formula & symmetry & case & theory & remark & me* [m0] & experiment \\
\hline
SnHf3Se8 & P-4 & - & DFT-LDA & doubtful: it relaxed to a cell whose proportions differ from the given one's by over 8% & 0.35 & - \\
Sr2ZrSnO6 & Pmna & - & vdW-DF2 & - & 0.40 & - \\
In2Ge2O7 & Fd-3m & +2% biaxial strain in the (001) plane, other dimensions held & r2SCAN meta-GGA & - & 0.19 & - \\
WMoO6 & P4cc & -2% biaxial strain in the (110) plane & GGA-PBEsol & doubtful & 0.26 & - \\
rock-salt AgCl & Fm-3m, #225 & -0.5% equibiaxial strain in (001) & TASK & - & 0.30 & unstrained AgCl (Fm-3m): electron mass = 0.302 m_e \\
wurtzite BAs & - & - & optB88-vdW & - & 0.33 & - \\
TaNbV2O10 & Pm, #6 & +0.5% equibiaxial strain in (100) & GGA-PBE & - & 1.31 & - \\
Sc2Ge2S5 & P-3m1, #164 & - & optB88-vdW & doubtful & 1.50 & - \\
BaCaHf2O6 & Imm2, #44 & - & RPBE & - & 0.84 & - \\
SnSi5C6 & P3m1, #156 & under biaxial strain of +2.4% in the (0001) plane, other dimensions fixed & PBE+D3 & - & 0.40 & - \\
MoWSe4 & P-3m1, #164 & - & GFN1-xTB (tight binding) & - & 1.11 & - \\
HfPtSSe3 & - & sheet & r2SCAN meta-GGA & - & 0.44 & - \\